[PBE] tetragonal RuFe2Ni (P4/mmm, tetragonal): cell length a = 2.977 Å, c-axis lattice parameter = 5.563 Å, crystal density = 9.142 g cm⁻³, mean nearest-neighbour distance = 2.506 Å, minimum nearest-neighbour distance = 2.488 Å
[MACE-MPA-0 (machine-learned potential)] (100)-oriented orthorhombic TaVN2 surface (Imm2, orthorhombic), 5.8 Å thick layer: surface energy σ = 1.9 J/m^2
[r2SCAN] Zr2NbCN2 (Imm2): cell length a = 3.231 Å, b-axis lattice constant = 4.564 Å, c-axis lattice parameter = 9.691 Å
[PBEsol] trigonal Mg3ZnSiGeO8 (P3m1, trigonal) (remark: doubtful): mean interatomic distance between germanium and its 4 nearest neighbouring atoms = 1.776 Å
[LDA] (100)-oriented α-cristobalite SiO2 surface (P4_12_12, tetragonal), 10.0 Å thick layer: computed Eg^dir = 2.133 eV [lab value: bulk SiO2 (P42/mnm): optical gap = 8.75 eV (single crystal, 290 K, optical absorption threshold)]
[PBEsol] (100)-oriented monoclinic WMo5 surface (P2/m, monoclinic), 8.1 Å thick layer: work function Φ = 4.1 eV
[PBEsol] CoCuAl2 (P4/mmm), (110) surface, 4.0 Å film: mean nearest-neighbour distance = 2.472 Å, slab thickness between the outermost nuclei = 2.058 Å, minimum nearest-neighbour distance = 2.445 Å
[PBEsol] PtAgCuZn (Pmm2), (110) surface, 11.2 Å film (remark: doubtful: the k-mesh, or the interpolation on it, may be too coarse): work function Φ = 5.0 eV
[PET-OMat-S (machine-learned potential)] cubic CaMgGe (F-43m, cubic) (remark: without LO-TO splitting): highest-frequency Γ mode without LO–TO splitting = 213 cm-1
[PBE] NiSi (Pmmn), (010) surface, 8.2 Å film: work function Φ = 5.0 eV [lab value: NiSi (Pnma): work function = 4.82 eV]
[r2SCAN] triclinic GaAl7As4Sb4 (P1, triclinic), neutral missing As atom (site 2 of 4), simulation box of 32 atoms: average outward displacement of the defect's nearest neighbors = -0.119 Å, max. displacement of host atoms = 0.480 Å
[HSE06@PBE] ZnS, (10-10) film, about 13 Å thick, with Se for the outermost S: computed E_gap = 2.7 eV
[WC] hexagonal Na3Bi (P63/mmc), (0001) surface, 4.8 Å film: computed E_gap = 0.2 eV [lab value: Na3Bi (monolayer (single triple layer), (001) oriented, P63/mmc): band gap = 0.44 eV (monolayer, film, 5 K, scanning tunnelling spectroscopy)]
[PBEsol] WS2, V substituting for W in a sheet, under +0.5% of biaxial strain in its plane, 25% V: computed width of the largest electronic gap close to EF = 1.429 eV, computed HOMO-LUMO gap = 0.000 eV
[r2SCAN] ThGeO4 (I41/amd), La substituting for Th, 1 in 6: cell length a = 7.261 Å, c-axis lattice parameter = 6.590 Å, ⟨d⟩ from the doped site to its 8 NNs = 2.481 Å, relative change in volume per atom = 0.589 %
[LAK] hexagonal PdPtSi (P-62m, hexagonal) (remark: doubtful: it includes the strain energy of another functional's geometry): ΔHf = -0.7 eV atom⁻¹
[PBE] monoclinic ZrAl3 (C2/m, monoclinic), neutral missing Zr atom, simulation box of 32 atoms: average outward displacement of the defect's nearest neighbors = -0.057 Å, max. displacement of host atoms = 0.134 Å
[r2SCAN+D3(BJ)-ATM] Be2PI (R3m): average volume per atom = 21 Å^3/atom
[PBEsol] trigonal InGaPSb (P3m1, trigonal), As-on-P substitution (next to 1 Ga and 3 In), 1/8 substitution: cell length a = 4.230 Å, c-axis lattice parameter = 14.02 Å, ⟨d⟩ from the doped site to its 4 NNs = 2.583 Å, relative change in volume per atom = 0.746 %
[PW91] trigonal MoSi3C4 (P3m1, trigonal), neutral Cu in an interstitial position, 32 atoms per supercell, pure elements as reference (remark: doubtful: it includes the strain energy of another functional's geometry): defect formation enthalpy ΔHf = 3.1 eV
[r2SCAN+rVV10] CdI2-type GeI2 (P-3m1), sheet, 3 layers: E_vac − E_CBM = 3.7 eV
[LDA] monoclinic Ge2BiSbTe5 (Cm, monoclinic) (remark: doubtful: the gap is so narrow that the bands may be crossed or inverted): computed E_gap = 0.0 eV
[r2SCAN+D3(BJ)] monoclinic WMoO4 (Cm, monoclinic), two-dimensional (2D) nanosheet, 2 monolayers: E_vac − E_CBM = 5.5 eV
[PBEsol] orthorhombic HfSi3O8 (Immm, orthorhombic): average volume per atom = 9 Å^3/atom